Calculated properties

When In₅Ga₃N₈ (#81) ((001)-plane biaxial strain: -0.5%) is calculated with DFT (PBE), the volume is 14 Å³ per atom.
When CuIn₃As₂Se₂ (#115) is calculated with PBE+D3(BJ), the volume is 27 Å³ per atom.
We ran PW91 on InGaP₂ (#156) ((0001)-plane biaxial strain: +1.6%) and found that its volume is 25 Å³ per atom.
When Ag₂Te (#216) is calculated with r2SCAN meta-GGA, the volume is 24 Å³ per atom. As measured, Ag2Te (P21/c) has a volume of 22.58 Å³/atom (295 K, diffraction).
We ran DFT (PBEsol) on Na6ZnSb2 (C2/m) and found that its volume is 28 Å³ per atom.
When rutile NbO₂ is calculated with DFT (PBE), the volume is 12 Å³ per atom. As measured, NbO2 (I41/a) has a volume of 11.59 Å³/atom (diffraction).
When WMo₃N₂ (#8) is calculated with DFT (PBE), the volume is 12 Å³ per atom.
When Cr₅Te₈ (#164) is calculated with DFT (PBE), the volume is 25 Å³ per atom.
We ran DFT (PBE) on GaAl₃O₆ (#8) ([100] axis strained uniaxially by +2%) and found that its volume is 10 Å³ per atom.
When In (Fm-3m) is calculated with PET-OMat-S (machine-learned potential), the volume is 28 Å³ per atom. When In (I4/mmm) is measured, the volume is 26.14 Å³/atom (diffraction).
When β-Fe₂PO₅ ([110] axis strained uniaxially by -0.5%) is calculated with r2SCAN meta-GGA, the volume is 11 Å³ per atom. In experiments on unstrained Fe2PO5 (I41/amd), the volume is 11.13 Å³/atom (17 K, diffraction).
We ran MACE-MPA-0 (machine-learned potential) on HfNbN2 (P4/mmm) and found that its volume is 11 Å³ per atom.
When Sc₂PdO₃S (#187) is calculated with DFT (PBEsol), the volume is 14 Å³ per atom.
When Ta₃NiAl₂B (#227) is calculated with DFT (PBE), the volume is 14 Å³ per atom.
We ran SevenNet-0 (machine-learned potential) on PbCdSe₂ (#166) ((0001)-plane biaxial strain: +3%) and found that its volume is 27 Å³ per atom.
We ran MACE-MPA-0 (machine-learned potential) on LaBiSc2O6 (P-3m1) and found that its volume is 15 Å³ per atom.
When GeBi3SbTe7 (P3m1) is calculated with rev-vdW-DF2, the volume is 33 Å³ per atom.
When ScVMo₂ (#10) is calculated with SevenNet-l3i5 (machine-learned potential), the volume is 16 Å³ per atom.
We ran DFT (PBE) on CsRbPdHgI₆ (#119) and found that its volume is 45 Å³ per atom.
When rock-salt NbN is calculated with RPBE, the volume is 11 Å³ per atom. In experiments on it, the volume is 10.47 Å³/atom (diffraction).
We ran r2SCAN meta-GGA on CoPtNi₂Si₄ (#6) ([001] axis strained uniaxially by -2%) and found that its volume is 13 Å³ per atom.
When Cd₂SeTe (#115) is calculated with PET-OMAD-S (machine-learned potential), the volume is 31 Å³ per atom.
We ran DFT (PBE) on WCrO6 (P4/mmm) and found that its volume is 13 Å³ per atom.
When TaInS₂ (#187) ([11̄00] axis strained uniaxially by +0.5%) is calculated with DFT (PBE), the volume is 22 Å³ per atom.
When PdSeS (#29) ((001)-plane biaxial strain: +1%) is calculated with rev-vdW-DF2, the volume is 20 Å³ per atom.
We ran DFT (PBE) on cubic BaFeO₃ (#221) ((001)-plane biaxial strain: +0.5%) and found that its volume is 13 Å³ per atom. As measured, unstrained BaFeO3 (R3m) has a volume of 13.08 Å³/atom (293 K, diffraction).
When HfZrS₄ (#164) ((0001)-plane biaxial strain: +1.5%) is calculated with PBE+D3(BJ), the volume is 22 Å³ per atom.
We ran DFT-LDA on P (#64) (at p = 2 GPa) and found that its volume is 16 Å³ per atom. Experimentally, P (Cmce) at ambient pressure has a volume of 19.03 Å³/atom (293 K, diffraction).
We ran PET-MAD-S 1.6 (machine-learned potential) on TlInN₂ (#156) ((101̄0)-plane biaxial strain: +2%) and found that its volume is 17 Å³ per atom.
We ran EAM (force field) on FePtNi (P3m1) and found that its volume is 12 Å³ per atom.
We ran DFT (PBEsol) on cubic double perovskite Ba₂YRuO₆ and found that its volume is 14 Å³ per atom. Measurements on it find a volume of 14.50 Å³/atom (diffraction).
We ran PET-OMAD-S (machine-learned potential) on GaP (R-3m) and found that its volume is 20 Å³ per atom. When GaP (F-43m) is measured, the volume is 20.24 Å³/atom (diffraction).